Simulation summary

| crystal | symmetry | case | theory | remark | result | measured |
|---|---|---|---|---|---|---|
| Al2HfO5 | P2/m | - | r2SCAN | - | electronic contribution to the dielectric constant from r2SCAN 2.97 | - |
| orthorhombic Tl2HgBr4 | Pbam | - | HSE06 | - | computed band gap 2.65 eV | - |
| orthorhombic ordered Na0.5Li0.5I | Pmn21 | - | HSE06 | - | computed band gap 4.58 eV | - |
| Ti2Re | P-3m1 | - | PBEsol with the coupling to phonons | - | γ 9.43 mJ/(mol K²) | - |
| Cs2SrPbF6 | R-3 | - | HSE06 | - | computed band gap 6.29 eV | - |
| LiPtAl2 | Fm-3m | - | PBEsol | - | average volume per atom 13.8 Å³/atom | volume 13.44 Å³/atom (diffraction) |
| CdAlCl4 | C2/m | - | r2SCAN+rVV10 | - | average volume per atom 28.7 Å³/atom | - |
| orthorhombic In2PO2N | Cmc21 | - | r2SCAN | - | average volume per atom 16.7 Å³/atom | - |
| KBaAs | F-43m | - | r2SCAN+rVV10 | - | ΔH_f -0.97 eV/atom | - |
| orthorhombic RbLaTi2O6 | Amm2 | - | r2SCAN | - | net spin moment 0.00 μB per atom | - |
| SrS3 | P-421m | - | r2SCAN, at 300 K with vibrations | - | vibrationally corrected r²SCAN volume at 300 K 23.09 Å³/atom | - |
| Ga4P4Se3S13 | P1 | - | r2SCAN+rVV10 | - | ρ_calc 3.07 g/cm³; E_compound − E_competing phases 12 meV atom⁻¹; cohesive energy per atom 3.58 eV/atom | - |
| trigonal MgZn2O3 | P-3m1 | temperature: 300, carriers: electrons, doping: 19 | AMSET in r2SCAN | - | electron mobility at 300 K (AMSET) 210 cm2/V·s; AMSET thermopower at n = 10¹⁹ cm⁻³ and T = 300 K -107 uV/K; peak n-type thermoelectric power factor S²σ at 300 K from AMSET 3.4 μW/(cm K²) | - |
| orthorhombic PbCuScS3 | Cmcm | - | r2SCAN | - | electronic part of the relative permittivity (ε_el) 10.13; lowest zone-center optical phonon frequency 14 cm-1; maximum zone-center phonon frequency with LO-TO splitting 330 cm-1 | - |
| delafossite PdRhO2 | - | - | r2SCAN+rVV10 | - | ρ_calc 8.42 g/cm³; E_compound − E_competing phases -11 meV atom⁻¹; cohesive energy per atom 4.75 eV/atom; N(E_F) 0.14 per eV per atom | - |
| GdFe2H6 | Fm-3m | element: H | PET-OMat, harmonic, on a structure that the potential relaxed and DFT didn't | - | frequency of the softest zone-centre optic mode with a machine-learning interatomic potential (negative when imaginary) 162 cm-1; MLIP highest zone-center phonon frequency without the non-analytical correction 1579 cm-1; phonon ω_min over cell-doubling q (ML potential, < 0 if imaginary) 80 cm-1; largest imaginary phonon frequency from a machine-learning potential (given as negative, 0 if none) 0 cm-1; highest phonon frequency from a machine-learned interatomic potential 1583 cm-1; average vibrational frequency calculated with a machine-learned force field 644 cm-1 | - |
| orthorhombic PdS2 | Pbca | - | r2SCAN | - | computed band gap 0.37 eV | band gap 0.7 eV |
| tetragonal NiSi3P4 | I-42m | - | a learned potential, quasi-harmonic to first order, on a structure that the potential relaxed and DFT didn't | - | coefficient of linear thermal expansion parallel to c at 300 K (machine learning force field) 3.8 ppm/°C | - |
| rhombohedral CuS2 | R-3m | - | PBEsol | - | electron-phonon-coupling-weighted log-average phonon energy 14.9 meV; defect-free London length λ_L 45 nm; intrinsic coherence length ξ_0 987 nm; electron–phonon coupling constant times mean square phonon energy 175 meV² | - |
| tetragonal CuGaGeS4 | I-4 | - | DD-r2SCANH with spin-orbit coupling | - | computed band gap 3.03 eV | - |
| hexagonal ThPtAg | P-6m2 | - | r2SCAN | - | ΔH_f -0.65 eV/atom | - |
| trigonal Nb2PI2 | P-3m1 | - | PBE | - | ΔH_f -0.56 eV/atom | - |
| tetragonal Y2Ag2Au | I4/mmm | - | r2SCAN | - | net spin moment 0.00 μB per atom | - |
| hexagonal SmLuO3 | P63cm | - | r2SCAN | 4f moments left out | net spin moment 0.00 μB per atom | - |
| NbPO5 | P2/m | - | HSE06 | - | computed band gap 3.19 eV | - |
| cubic Zr3ZnC | Pm-3m | wavelength: 633, thickness: 10 | PBEsol, from the optical spectrum | - | plasma frequency of the Drude term 3.83 eV | - |
| tetragonal TaOs4 | I4/m | - | r2SCAN | - | average volume per atom 14.8 Å³/atom | - |
| Sr2(CO3)F2 | Cm | - | r2SCAN | - | electronic part of the relative permittivity (ε_el) 2.41; lowest zone-center optical phonon frequency 83 cm-1; maximum zone-center phonon frequency with LO-TO splitting 1553 cm-1; average frequency of the IR-active modes 156 cm-1 | - |
| inverse spinel MgIn2S4 | Imma | - | r2SCAN+rVV10 | - | average volume per atom 22.0 Å³/atom | MgIn2S4 (Fd-3m): volume 21.80 Å³/atom (diffraction) |
| hexagonal CaAg2 | P63/mmc | - | r2SCAN | - | ρ_calc 6.43 g/cm³; E_compound − E_competing phases 18 meV atom⁻¹; cohesive energy per atom 2.87 eV/atom; N(E_F) 0.38 per eV per atom | - |
| cubic Sr2YSbO6 | Fm-3m | - | r2SCAN+rVV10 | - | ρ_calc 5.63 g/cm³; E_compound − E_competing phases 50 meV atom⁻¹; cohesive energy per atom 5.78 eV/atom | - |
| orthorhombic LiUSiO5 | Pnma | - | r2SCAN | - | ΔH_f -3.13 eV/atom | - |